| Formula | Space group | Method | Result | experiment |
|---|---|---|---|---|
| C54-TiSi2 | - | revTPSS | cell length a 4.755 Å; lattice parameter b 8.151 Å; lattice parameter c 8.524 Å | a = 4.8, b = 8.27, c = 8.55 Å (quoted from Rosenkranz and Frommeyer, on the paper's own axes) |
| Bi2Hg3S2Cl8 | C2/m | BLYP | cell length a 13.526 Å; lattice parameter b 7.789 Å; lattice parameter c 9.821 Å; β angle 115.62 deg | a = 12.938, b = 7.383, c = 9.261 Å (on the paper's own axes) |
| perovskite KNiF3 | - | LAK | cell length a 4.020 Å | a = 4.01 Å (perovskite) |
| wurtzite CdSe | P6_3mc | rVV10 | cell length a 4.393 Å; lattice parameter c 7.186 Å | a = 4.3 Å (hexagonal, point group 6mm, single crystal) |
| Fe2P-type Pt2Ge | - | r2SCAN | cell length a 6.721 Å; lattice parameter c 3.564 Å | a = 6.68, c = 3.53 Å (Fe2P type) |
| pyrite-type SiAs2 | - | PBE | cell length a 6.102 Å | a = 6.023 Å (diffraction) |
| lacunar spinel GaV4Se8 | F-43m | PBE+D3 | cell length a 10.063 Å | a = 10.141 Å (cubic lacunar spinel, powder, 300 K, x-ray diffraction) |
| NbCo3 | P6_3mc | RPBE | cell length a 4.749 Å; lattice parameter c 15.619 Å | - |